Computed values

[rVV10] Hf3Zr2Se6Te4 (P3m1, no. 156), neutral Se on the Te site (site 1 of 4), supercell size: 45 atoms, reference: pure elements: E_f = -0.81 eV
[r²SCAN] C49 TiSi2 (Cmcm, no. 63), (110) surface, 10.2-Å-thick slab: density of states N(E) averaged over approximately EF ± 0.2 eV = 0.400 states/eV per atom
[r2SCAN+rVV10] ZnMnSiO5 (P-1), Ta substituting for Mn (site 1 of 2), 1 in 4 (remark: not the ground state): calculated width of the largest electronic gap close to EF = 1.059 eV, calculated ε(lowest unoccupied) − ε(highest occupied) = 0.000 eV
[DFT-LDA] Sc3NO3 (P21/m), (010) surface, 7.8 Å film (remark: doubtful: it includes the strain energy of another functional's geometry): surface energy σ = 2.17 J m⁻²
[HSE12s] Nb3SBr7 (P3m1, no. 156): calculated lowest direct bandgap = 1.604 eV
[HSE] La6Ag2Zn (P-3m1, no. 164), (10-10) surface, 14.1-Å-thick slab: calculated band gap = 0.00 eV
[GGA-PBEsol] AuSn (Pnma), (100) surface, 4.3 Å film: E_vac − EF = 4.43 eV
[r²SCAN] BaZnGa2Al (I-4m2, no. 119), neutral O interstitial defect, cell size N_atoms = 25: density of states N(E) averaged over approximately EF ± 0.4 eV = 0.321 states/eV per atom
[SCAN+rVV10] Li4Tl2Al2Se3S5 (P1) (remark: doubtful: it includes the strain energy of another functional's geometry): energy of mixing ΔE_mix (reference states: Li2TlAlSe4 and Li2TlAlS4, both in space group I-4) = 2.502 meV atom⁻¹
[SCAN+rVV10] Mo3InS3 (P63/m, no. 176) (remark: doubtful: it includes the strain energy of another functional's geometry): ΔHf = -0.60 eV per atom
[GGA-PBEsol] Hg3Zn4Te7 (Cm, no. 8), Al incorporated on the Zn sublattice (site 1 of 4), on 1 of 12 sublattice sites: calculated ε(lowest unoccupied) − ε(highest occupied) = 0.000 eV
[GGA-PBEsol] TlCuF3 (I4/mcm), (100) surface, 5.9 Å film: E_vac − EF = 6.22 eV
[HISS] Pb2AuI7 (P-1, no. 2), (100) surface, 17.3-Å-thick slab: calculated lowest direct bandgap = 1.891 eV
[PBEsol0] rock-salt AgBr: calculated width of the largest electronic gap close to EF = 2.533 eV, calculated ε(lowest unoccupied) − ε(highest occupied) = 2.533 eV; vs experimental value: band gap 2.5 eV (powder, UV-vis diffuse reflectance)
[GGA-PBEsol] Sc4Pt2Ag (R-3m, no. 166), (0001) surface, 22.2-Å-thick slab: E_vac − EF = 2.75 eV
[HSE] Ag8Cu (P-3m1, no. 164), neutral Cu vacancy defect, silver-rich, 36 atoms/cell (remark: doubtful: it includes the strain energy of another functional's geometry): E_f = 0.96 eV
[r²SCAN] Cs2SrMnBr6 (P-3m1, no. 164), (10-10) surface, 13.3-Å-thick slab: calculated band gap = 3.16 eV
[BEEF-vdW] Cs2IrFCl5 (I4mm, no. 107), neutral native F interstitial, supercell size: 36 atoms, reference: pure elements (remark: doubtful: it includes the strain energy of another functional's geometry): E_f = -0.65 eV
[DFT-LDA] Ti2CoAl (R3m, no. 160), (11-20) surface, 8.5-Å-thick slab: density of states N(E) averaged over approximately EF ± 0.2 eV = 1.167 states/eV per atom, spin polarisation near the Fermi level = -0.03 %, maximum site-projected spin moment = 0.076 μB
[HSE] Na2PdS2 (Cmc21, no. 36), Pb incorporated on the Na sublattice (7-fold site), on 1 of 12 sublattice sites: calculated width of the largest electronic gap close to EF = 1.681 eV, calculated ε(lowest unoccupied) − ε(highest occupied) = 0.000 eV
[GGA-PBEsol] delta-Pd2Al3, Sn incorporated on the Pd sublattice, on 1 of 18 sublattice sites: density of states N(E) averaged over approximately EF ± 0.4 eV = 0.219 states/eV per atom
[HSE] Cs2In2As2O (C2/m, no. 12): length of lattice vector a = 13.18 Å, cell length b = 4.362 Å, unit cell dimension c = 8.592 Å, calculated density = 5.173 g/cm³, nearest-neighbor distance averaged over all atoms = 2.595 Å, conventional-cell β = 120.7 deg
[r2SCAN+SOC] V6PtGa (Pm-3, no. 200), Sn incorporated on the Ga sublattice, on 1 of 4 sublattice sites: density of states N(E) averaged over approximately EF ± 0.4 eV = 1.111 states/eV per atom
[GGA-PBEsol] In3GaAl4N8 (P3m1, no. 156), P incorporated on the N sublattice (site 2 of 8), on 1 of 32 sublattice sites: substitution energy = 1.30 eV